{"compound": "C15 YIr2", "method": "r2SCAN", "E_form [eV per atom]": -0.9, "experimental value": "formation enthalpy = -178 kJ/mol (give or take 0.029, by direct-synthesis calorimetry)"}
{"compound": "YFe2S2", "space_group": "P-3m1", "method": "r2SCAN", "mean atomic volume [Å^3/atom]": 16}